* Ti₃Mo₂Al intermetallic in No. 123: EAM (force field) (remark: doubtful: it relaxed to a cell whose proportions differ from the given one's by over 8%; without LO-TO splitting) highest Γ-point phonon frequency 269 cm^-1
* Cr₆FePt₅ intermetallic in No. 71: PET-OMat-S (machine-learned potential) (remark: without LO-TO splitting) highest Γ-point phonon frequency 292 cm^-1
* iron oxide (Fe₂O₃) in No. 206: r2SCAN (remark: without LO-TO splitting) highest Γ-point phonon frequency 655 cm^-1 [experimental value: highest zone-centre phonon 635 cm⁻¹ (powder, Raman)]
* Mg₂Cu intermetallic in No. 225: LDA (remark: without LO-TO splitting) highest Γ-point phonon frequency 241 cm^-1